Calculated properties

| Formula | Space group | System | expt. | Method | Remark | Result |
|---|---|---|---|---|---|---|
| BiSbSe3 | - | two-dimensional (2D) nanosheet | - | PBEsol+D3 | - | ionization potential 5.51 eV |
| RbInPo | Cmcm | (001) surface, 11.0 Å film | - | HSEsol | doubtful: this k-mesh is coarse for a metal | ionization potential 3.61 eV |
| SrAgCu | - | (11-20) thin film, about 11 Å thick, with gold in place of the outermost silver | - | BLYP | doubtful | density of states within about 0.2 eV of the Fermi level 0.376 states/eV per atom |
| Ba2Sn3O8 | C2/m | (110)-oriented surface, thickness t = 5.7 Å | - | DFT-PBEsol | - | ionization potential 4.92 eV |
| ordered In0.5Ga0.5As0.375Sb0.625 | P1 | P_As (site 2 of 2), 1 out of 6 | - | TM | doubtful: it includes the strain energy of another functional's geometry | substitution energy 0.03 eV |
| CoGe | Pnma | (001) surface, 12.1 Å film | bulk CoGe (P213): band gap 0 eV (metallic, no gap) | optB86b-vdW | - | calculated band gap 0.00 eV |
| FeCo2Pt5Ni2 | P2/m | (110) surface, 6.9 Å film | - | DFT-HSE06 | - | work function 4.73 eV |
| Rb2SeCl6 | Fm-3m | V_Rb⁰, 36-atom simulation cell | - | DFT (LDA) | - | net spin moment of the cell 0.980 μB; largest spin moment on one atom 0.040 μB |
| MnFe2Ni2 | R-3m | (0001)-oriented surface, thickness t = 4.0 Å | - | DFT (LDA) | - | work function 4.19 eV |
| MnBiO4 | I4_1/amd | (110)-oriented surface, thickness t = 5.1 Å | - | DFT-r2SCAN | - | calculated band gap 0.33 eV |
| In2Ga2BAs5 | I-4m2 | - | - | optB88-vdW | - | calculated gap between filled and empty levels 0.000 eV |
| TaMo2CN2 | P-6m2 | - | - | r²SCAN+SOC | - | density of states within about 0.2 eV of the Fermi level 0.303 states/eV per atom |
| Sr2Pd4P3Sb | P-4m2 | neutral H interstitial, 30-atom cell | - | DFT-HSE06 | - | density of states within about 0.4 eV of the Fermi level 0.359 states/eV per atom |
| YC2 | C2/m | - | - | DFT-r2SCAN | - | lattice constant a 5.160 Å; lattice constant b 5.081 Å; lattice constant c 6.140 Å |
| Ga3AlNP3 | R3m | V_Ga⁰ (next to 1 Ga and 3 N), 32-atom supercell, referenced to the pure elements | - | PET-MAD-S 1.6 (machine-learned potential) | - | formation energy 1.54 eV |
| NbW3Mo6 | P21/m | - | - | HSE12s | - | density of states within about 0.4 eV of the Fermi level 0.384 states/eV per atom |